crystal	space group	case	theory	remark	result	lab value
NaLiCs₂S₂	C2/m, no. 12	-	MS-PBEl	-	calculated direct gap Eg,dir 2.584 eV	-
Mg2Hg4Se3S3	P1	-	HSE	-	calculated direct gap Eg,dir 1.341 eV; harmonic average of the effective mass of holes over crystal directions 0.341 mₑ	-
KBe₄As₃	P4/mmm, no. 123	-	evGW@r2SCAN	-	calculated direct gap Eg,dir 1.737 eV	-
AuInSe2	R-3m	-	HSE	-	calculated direct gap Eg,dir 1.084 eV	-
HgHfF₆	R3̄, no. 148	-	WC	-	calculated direct gap Eg,dir 4.324 eV	-
Cs₂Al₂P₂S	C2/m, no. 12	-	EV93	-	calculated direct gap Eg,dir 2.390 eV	-
GeS	P3m1	+2% biaxial strain in the (0001) plane	rev-vdW-DF2	-	calculated direct gap Eg,dir 1.317 eV	unstrained GeS (Pnma): smallest direct gap 1.6 eV (single crystal, room-temperature absorption)
MgAl₂Se₄	I4̄2m, no. 121	-	HSE12	-	calculated direct gap Eg,dir 3.551 eV	-
Pb₃SnO₆	R3̄, no. 148	[112̄0] axis strained uniaxially by +1%	r²SCAN	-	calculated direct gap Eg,dir 1.738 eV	-
Tl₃H₂F	I4/mmm, no. 139	-	HSE	doubtful: it relaxed to a cell whose proportions differ from the given one's by over 8%	calculated direct gap Eg,dir 1.390 eV; harmonic average of the effective mass of holes over crystal directions 0.448 mₑ	-
Rb₂TeCl₄I₂	I4/m, no. 87	-	vdW-DF3-opt2	-	calculated direct gap Eg,dir 2.206 eV	-
Zn₂In₃GaO₈	R3̄m, no. 166	-	HISS	-	calculated direct gap Eg,dir 4.140 eV	-
TlInCd₂F₄Cl₂	I4mm, no. 107	under an applied pressure of 1 GPa	HSE	-	calculated direct gap Eg,dir 3.342 eV	-
Al₇As₄Sb₃	R3m, no. 160	-	HISS+SOC	-	calculated direct gap Eg,dir 1.337 eV	-
Li₂InAlS₂Se₂	C2, no. 5	-	HSE	-	calculated direct gap Eg,dir 3.557 eV	-
BeCaSSe	P3m1, no. 156	-	HSE06@PBE	-	calculated direct gap Eg,dir 2.614 eV	-
Rb2AgRhF6	Fm-3m	-	HSE	-	calculated direct gap Eg,dir 3.859 eV	-
ScSbO₄	Cmmm, no. 65	[010] axis strained uniaxially by +0.8%	SCAN	-	calculated direct gap Eg,dir 2.196 eV	-
SnGeSi6	P-42m	+2.4% biaxial strain in the (001) plane	r2SCANh	-	calculated direct gap Eg,dir 0.772 eV	-
La₂O₂Te	I4/mmm, no. 139	-	v2-sregTM	-	calculated direct gap Eg,dir 2.310 eV	-
PtSe₂Br₆	P1̄, no. 2	-	r2SCANh	-	calculated direct gap Eg,dir 1.978 eV	-
YScGaN3	P3m1	-	HSE	-	calculated direct gap Eg,dir 2.919 eV	-
ordered Sr₀.₅Ca₀.₅O	R3̄m, no. 166	-	vdW-DF-C09	-	calculated direct gap Eg,dir 3.512 eV	-
In₄AlGaP₄Sb₂	P1, no. 1	-	M06-SX	-	calculated direct gap Eg,dir 0.887 eV	-